Computed values

Task: estimate the DFT-r2SCAN result for trigonal C₂TaW [P3m1].
Answer: E_f 0.2 eV atom⁻¹

Task: estimate the DFT-HSE06 result for a freestanding sheet of S₄Se₂Sn₂Ti.
Answer: calculated lowest direct band-gap energy E_dir 1.492 eV

Q: What does DFT-r2SCAN give for hexagonal MnMoP₂ [P6̄m2] (external pressure of 3 GPa)?
A: The cell volume per atom is 14 Å³ per atom.

In experiments on Li8PbO6 (R-3), the volume is 9.24 Å³/atom (diffraction).
Q: What does DFT-PBEsol give for Li8PbO6 [R-3]?
A: The cell volume per atom is 9 Å³ per atom.

Task: estimate the DFT-PBEsol result for rhombohedral AgCoCuSn [R3m].
Answer: density 9.730 g cm⁻³, mean distance to the closest neighbouring atom 2.578 Å, lattice parameter a 4.316 Å, c-axis lattice parameter 22.16 Å and mean distance d_avg of the 14 nearest atoms from the Co site 2.816 Å

Q: What does DFT-r2SCAN give for full-Heusler AlFe₂Nb?
A: The VRH Poisson's ratio is 0.236, the aggregate compressional wave velocity VP is 7.489 km/s, the vt (polycrystal) is 4.399 km/s and the Debye temperature derived from elastic moduli is 621.2 K.

Q: What does PET-MAD-S 1.6 (machine-learned potential) give for Ba2SrTi3O9 [P4mm]?
A: The cell volume per atom is 13 Å³ per atom.

Task: estimate the DFT-PBEsol result for cubic ordered CaTe₀.₇₅Se₀.₂₅ [Pm3̄m].
Answer: density 4.336 g cm⁻³, mean distance to the closest neighbouring atom 3.100 Å, lattice parameter a 6.199 Å and mean distance d_avg of the 6 nearest atoms from the Ca site 3.100 Å

Q: What does MS2 give for MgPbO2 [P4mm]?
A: The CBM effective mass is 0.31 m_0.

Task: estimate the MACE-MPA-0+D3(BJ) (machine-learned potential) result for chalcopyrite CGSe (biaxially strained by +0.5% in the (001) plane).
Answer: strain energy 0.216 meV atom⁻¹ and average in-plane normal stress (+ tensile, − compressive) 0.320 GPa

Task: estimate the DFT-PBEsol result for orthorhombic ordered Ta₀.₅Nb₀.₅P [Imm2] (biaxially strained by -0.8% in the (001) plane).
Answer: strain energy 2.715 meV atom⁻¹ and average in-plane normal stress (+ tensile, − compressive) -3.366 GPa

Task: estimate the DFT-PBE result for orthorhombic Ag₃NbSe₄ [Imm2] (remark: doubtful: it includes the strain energy of another functional's geometry).
Answer: configurational energy (P4̄3m ordering taken as zero) 172.9 meV atom⁻¹

Measurements on Si (Fd-3m) find a volume of 20.02 Å³/atom (298 K, diffraction).
Task: estimate the MACE-MPA-0 (machine-learned potential) result for open-framework elemental silicon (Si24).
Answer: cell volume per atom 22 Å³ per atom

Q: What does r2SCAN+rVV10 give for trigonal AlGa₂P₂Sb [P3m1]?
A: The bulk modulus B is 76 GPa.

Q: What does DFT-r2SCAN give for Pb2AlTaO6 [P4/mmm] (-1% biaxial strain in the (001) plane) (remark: doubtful)?
A: The CBM effective mass is 0.43 m_0.

Q: What does DFT (LDA) give for trigonal ordered Cd₀.₅Hg₀.₅S [P3m1] (biaxially strained by +1.6% in the (101̄0) plane)?
A: The cell volume per atom is 25 Å³ per atom.

Task: estimate the DFT-PBE result for hexagonal HfN₃TiZr [P6̄m2] (biaxially strained by -1% in the (0001) plane).
Answer: lattice parameter a 3.073 Å, c-axis lattice parameter 16.14 Å, density 9.047 g cm⁻³, mean distance to the closest neighbouring atom 2.212 Å, shortest Ti–X distance (X in the first shell) 2.178 Å and longest Ti bond length in the first coordination shell 2.185 Å

Q: What does DFT-PBEsol give for trigonal Bi₄Cr₃Ni [P3̄m1] (lattice parameters set to Cr₃NiSb₄ values)?
A: The D(E) averaged from about 0.2 eV below to about 0.2 eV above EF is 0.711 states/eV per atom, the spin polarization ratio near the Fermi energy is -4.03 % and the largest atomic spin magnetic moment is 2.764 μ_B.

When HoN (Fm-3m) is measured, the smallest direct gap is 1.48 eV (film, optical spectroscopy).
Q: What does DFT-PBE give for cubic HoN (holmium(III) nitride) [Fm3̄m]?
A: The calculated band gap Eg is 0.0 eV.

Q: What does DFT-PBE give for MgCoO2 [R-3m]?
A: The DOS at the Fermi level is 0.697 states/eV per atom, the ⟨vF⟩ is 1.380 10⁵ m/s, the spin polarization ratio near the Fermi energy is -100 % and the largest atomic spin magnetic moment is 2.548 μ_B.

Q: What does PET-MAD-S 1.6 (machine-learned potential) give for cubic CuLi₂P [Fm3̄m]?
A: The lowest Γ-point phonon frequency excluding acoustic modes (imaginary reported as negative) is -85.20 1/cm.

Task: estimate the DFT-PBE result for rhombohedral Mg₆S₇Zn [R3̄m].
Answer: CBM effective mass 0.41 m_0

Q: What does DFT-PBEsol give for A15 trimolybdenum silicide [Pm3̄n]?
A: The lowest Γ-point phonon frequency excluding acoustic modes (imaginary reported as negative) is 145.7 1/cm.

Task: estimate the DFT-r2SCAN result for trigonal Ge₅Sn₇ [P3m1].
Answer: E_f 0.1 eV atom⁻¹

Task: estimate the DFT-r2SCAN result for Ba2Bi2O5 [P21/c] (+2.4% biaxial strain in the (001) plane).
Answer: longest Bi bond length in the first coordination shell 2.425 Å and out-of-plane strain normal to (001) -2.127 %

Task: estimate the revPBE result for rhombohedral ordered In₀.₈Ga₀.₂As [R3m] (external pressure of 1 GPa).
Answer: cell volume per atom 29 Å³ per atom

Q: What does DFT (LDA) give for Ag3PO4 [C2/c] (+1% biaxial strain in the (010) plane)?
A: The hole effective mass (harmonic mean over directions) is 1.549 m_0.

Task: estimate the DFT-r2SCAN result for orthorhombic AuFeMg [Amm2] (external pressure of 5 GPa).
Answer: magnetization M 0.9 μB per atom

Task: estimate the DFT-PBE result for tetragonal CuRe [P4/mmm].
Answer: cell volume per atom 14 Å³ per atom

Q: What does rev-vdW-DF2 give for orthorhombic CoNiPtW [Pmmm]?
A: The calculated band gap Eg is 0.0 eV.

Task: estimate the PW91 result for ScYO3 [P3m1] (at 10 GPa).
Answer: calculated lowest direct band-gap energy E_dir 4.296 eV

Q: What does vdW-DF give for orthorhombic ordered In₀.₅Sc₀.₅N [Pna2₁] (uniaxially strained by +1.2% along [100])?
A: The calculated band gap Eg is 2.2 eV.